| compound | symmetry | method | remark | result | measured |
|---|---|---|---|---|---|
| lanthanum manganese nitride LaMnN₂ | C2, no. 5 | DFT (r2SCAN) | - | net magnetization 0.17 Bohr magnetons per atom | - |
| Ba₃SeF₄ | R3̄m, no. 166 | DD-r2SCANH with spin-orbit coupling | - | calculated band gap 5.36 eV | - |
| thallium chromium oxide Tl₂Cr₂O₇ | I4₁/a, no. 88 | r2SCAN+U | the magnetic order is undecided | net magnetization 0.36 Bohr magnetons per atom | - |
| K₄MnO₃I₂ | C2/m, no. 12 | r2SCAN+rVV10 | - | max. atomic moment 2.40 Bohr magnetons; μ_0M_s 0.00 T; E(lowest non-FM order) − E(FM) -162 meV per magnetic atom | - |
| strontium gold oxide SrAu₂O₂ | I4₁/amd, no. 141 | r2SCAN+rVV10 | - | E_form -1.25 eV per atom | - |
| double perovskite Nd₂CoMnO₆ | - | r2SCAN+U | - | crystal density 7.13 g/cc; energy relative to competing phases -68 meV/atom | - |
| lithium vanadium oxide LiVO₃ | C2/m, no. 12 | r2SCAN+U | - | E_form -2.39 eV per atom | - |
| rubidium iron oxide RbFeO₂ | Ima2, no. 46 | r2SCAN+U | - | E_form -1.77 eV per atom | - |
| intermetallic EuAu₄Cd₂ | I4/mmm, no. 139 | DFT (r2SCAN) | - | E_form -0.53 eV per atom | - |
| CsNaMn2As2 | P4/nmm | r2SCAN+rVV10 | - | E_form -0.67 eV per atom | - |
| monoclinic CuF₂ | - | DFT (PBEsol) | - | frontier d-band width W 1.40 eV; largest transfer integral within the frontier d-band manifold 0.131 eV; number of dimensions spanned by the strong hopping paths 2; variation in orbital energy among the frontier d orbitals 0.00 eV | - |
| Mg₄O(SO₄)₃ | I4̄3m, no. 217 | DFT (PBE) | - | calculated minimum direct band gap 4.45 eV | - |
| lithium manganese fluoride LiMnF₄ | P2₁/c, no. 14 | HSE06+D3 | - | V/N 10.8 A^3/atom | - |
| tetradymite-type Hf₂PTe₂ | - | r2SCAN+rVV10 | - | E_exf 22.0 meV Å⁻²; monolayer ionization potential 5.02 eV; areal magnetization of an isolated monolayer 0 μB per nm²; calculated E_g(monolayer) − E_g(bulk) 0.00 eV; vacuum level offset ΔE_vac between the two sides of an isolated layer 0.00 eV | - |
| CNBr₃ | Pnma, no. 62 | r2SCAN+D4 | - | V/N 27.8 A^3/atom | - |
| potassium sodium thallium fluoride K₂NaTlF₆ | Fm3̄m, no. 225 | hybrid DFT (HSE06) | - | net magnetization 0.00 Bohr magnetons per atom | - |
| cesium manganese oxide Cs₂MnO₂ | I4/mmm, no. 139 | hybrid DFT (HSE06) | - | V/N 28.0 A^3/atom | - |
| intermetallic Sc₄ZrTl₃ | I4/mcm, no. 140 | DFT (r2SCAN) | - | E_form -0.34 eV per atom | - |
| potassium platinum hydride K₂PtH₂ | I4/mmm, no. 139 | hybrid DFT (HSE06) | - | calculated minimum direct band gap 2.04 eV | - |
| VP₂O₇ | I2₁2₁2₁, no. 24 | r2SCAN+U | - | net magnetization 0.00 Bohr magnetons per atom | - |
| Rb2MoO4 | Pnma | r2SCAN+rVV10 | - | V/N 19.7 A^3/atom | Rb2MoO4 (C2/m): volume = 20.24 Å³/atom (diffraction) |
| NiRh2Te4 | Fd-3m | DFT (PBE) | - | V/N 23.3 A^3/atom | - |
| strontium lead nickel oxide SrPb₂NiO₆ | R3, no. 146 | r2SCAN+U | - | V/N 13.6 A^3/atom | - |
| WCoSi | Pnma | r2SCAN+rVV10 | - | E_form -0.32 eV per atom | - |